* AgFeCrS3 [Cm]: r2SCAN+rVV10 largest atomic moment 3.06 μB, magnetisation 0.32 T, lead of parallel spins over the best other order -127 meV per magnetic atom
* ThFeNi2Pt2 [Cmmm]: DFT-PBE largest atomic moment 2.68 μB, magnetisation 0.42 T, size of the spin polarisation at Fermi level 35 %, lead of parallel spins over the best other order 38 meV per magnetic atom
* MnMo2O7 [R-3]: DFT-r2SCAN largest atomic moment 4.08 μB, magnetisation 0.00 T, lead of parallel spins over the best other order -10 meV per magnetic atom
* FeTcO3 [Cc]: r2SCAN+U+rVV10 largest atomic moment 3.39 μB, magnetisation 0.00 T
* CrTiO4 [Cmmm]: r2SCAN+rVV10 largest atomic moment 1.83 μB, magnetisation 0.39 T, size of the spin polarisation at Fermi level 100 %, lead of parallel spins over the best other order 24 meV per magnetic atom
* Ca4VO5 [R-3m]: r2SCAN+U largest atomic moment 2.25 μB, lead of parallel spins over the best other order -81 meV per magnetic atom
* MgFe(SO4)2 [C2/m]: r2SCAN+U largest atomic moment 3.46 μB, magnetisation 0.00 T, lead of parallel spins over the best other order -1 meV per magnetic atom
* ZrTiSi [Pnma]: DFT-r2SCAN (remark: the magnetic order is undecided) largest atomic moment 0.68 μB, magnetisation 0.22 T, size of the spin polarisation at Fermi level 4 %, lead of parallel spins over the best other order 1 meV per magnetic atom
* CoTi2O5 [Cmcm]: DFT-r2SCAN largest atomic moment 2.47 μB, magnetisation 0.00 T, lead of parallel spins over the best other order -23 meV per magnetic atom
* orthorhombic BiNiO3 [Pnma]: DFT-r2SCAN largest atomic moment 0.99 μB, magnetisation 0.21 T, size of the spin polarisation at Fermi level 80 %, lead of parallel spins over the best other order 19 meV per magnetic atom [expt.: BiNiO3 (P-1): ordered moment 1.76 μB (for Ni, 5 K, neutron powder diffraction)]
* FeMo(SO4)3 [R-3]: DFT-HSE06 largest atomic moment 4.11 μB, magnetisation 0.10 T
* CoMn2TaO6 [P1]: DFT-r2SCAN largest atomic moment 4.04 μB, magnetisation 0.00 T, lead of parallel spins over the best other order -46 meV per magnetic atom
* Sm3ReC [Pmmm]: DFT-r2SCAN (remark: 4f moments left out) largest atomic moment 0.58 μB, magnetisation 0.00 T, size of the spin polarisation at Fermi level 0.0 %, lead of parallel spins over the best other order -18 meV per magnetic atom
* CsTlNiF6 [F-43m]: r2SCAN+U largest atomic moment 1.75 μB, magnetisation 0.00 T, lead of parallel spins over the best other order -12.7 meV per magnetic atom
* FeVO4 [I41md]: r2SCAN+U largest atomic moment 3.93 μB, magnetisation 0.00 T, lead of parallel spins over the best other order -71 meV per magnetic atom [expt.: FeVO4 (P-1): ordered moment 4.51 μB (for Fe, the largest of three sites, along the ellipse's major axis, at 2 K, by neutron diffraction)]
* Sc2CoGe2 [C2/m]: DFT-r2SCAN largest atomic moment 0.97 μB, magnetisation 0.00 T, size of the spin polarisation at Fermi level 0.0 %, lead of parallel spins over the best other order -6.5 meV per magnetic atom
* Na6Ru3O10 [P1]: DFT-r2SCAN largest atomic moment 1.38 μB, magnetisation 0.00 T, lead of parallel spins over the best other order -40.5 meV per magnetic atom
* Cs4NiO5 [P-1]: r2SCAN+U (remark: the magnetic order is undecided) largest atomic moment 0.82 μB
* Tl2MnBr5 [P3]: r2SCAN+U+rVV10 largest atomic moment 4.52 μB, magnetisation 0.00 T, lead of parallel spins over the best other order -29 meV per magnetic atom
* ScVF6 [R-3]: r2SCAN+U (remark: the magnetic order is undecided) largest atomic moment 1.54 μB, magnetisation 0.21 T, lead of parallel spins over the best other order 0.0 meV per magnetic atom
* Y2CuCoO6 [R-3]: r2SCAN+rVV10 largest atomic moment 0.88 μB, magnetisation 0.22 T, lead of parallel spins over the best other order 36 meV per magnetic atom
* KMn2N2 [I4/mmm]: DFT-r2SCAN largest atomic moment 3.04 μB, magnetisation 0.00 T, size of the spin polarisation at Fermi level 0.0 %
* NaVF3 [P6322]: r2SCAN+U largest atomic moment 2.22 μB, magnetisation 0.00 T, lead of parallel spins over the best other order -139.1 meV per magnetic atom
* PbFe2Si2O8 [P-3]: r2SCAN+U largest atomic moment 3.77 μB, magnetisation 0.00 T, lead of parallel spins over the best other order -5 meV per magnetic atom